Computed values

r2SCAN+rVV10 predicts that Cs6CdBr6Cl2 in Fm-3m has a mass per unit volume of 3.53 g/cm^3, a formation energy with respect to competing phases of 77 meV/atom and a cohesive energy of 3.05 eV atom⁻¹.

r2SCAN meta-GGA predicts that LuTh3Cr8Al6C6 in Cm has a G of 94 GPa and an elastic modulus of 225 GPa.

r2SCAN meta-GGA predicts that a (10-14)-oriented surface of Zr6MnRu3Al2O2 in R-3m has a surface energy σ of 2.05 J m-2.

r2SCAN meta-GGA predicts that zircon-type ZrSiO4 has a volume per atom of 10.9 Å³/atom. When ZrSiO4 (I41/amd) is measured, the volume is 10.99 Å³/atom (diffraction).

r2SCAN+U, by a search for non-collinear orders gives CuBeO2 in P42/mmc a total magnetic moment allowing for noncollinear order of 0.00 μB per formula unit.

r2SCAN meta-GGA gives Mn3AlSi2 in P4mm a mass per unit volume of 4.97 g/cm^3, a cohesive energy of 4.01 eV atom⁻¹ and a N(EF) of 0.576 per eV per atom.

r2SCAN+rVV10 gives CuInSn2SiN4 in P21/c a volume per atom of 15.1 Å³/atom.

r2SCAN+DMFT at 600 K with a fixed double counting predicts that CoSn in P6/mmm (double counting: fixed, bands: r2scan, kelvin: 600) has a magnetic-ion character at the poorer band edge in DMFT, set to 0 if gapless or if a wide band determines the gap of 0.00 %.

r2SCAN meta-GGA gives AuIn2GaO5 in R3m a volume per atom of 12.9 Å³/atom.

r2SCAN+U+rVV10 gives CrSn2O6 in P-421m (remark: the magnetic order is undecided) a maximum local moment m_max of 2.00 μB, a magnetization of 0.23 T, a magnitude of the spin polarization at the Fermi level of 100 % and a min(E_non-FM) − EFM of 0.0 meV per magnetic atom.

HSE06 hybrid DFT gives PbCuO2 in Imma a mean AM spin splitting at the HSE06 level of 0.049 eV.

r2SCAN+rVV10 predicts that Cu2SnO5 in P1 has a mass per unit volume of 5.92 g/cm^3, a formation energy with respect to competing phases of 93 meV/atom, a cohesive energy of 4.31 eV atom⁻¹ and a N(EF) of 0.06 per eV per atom.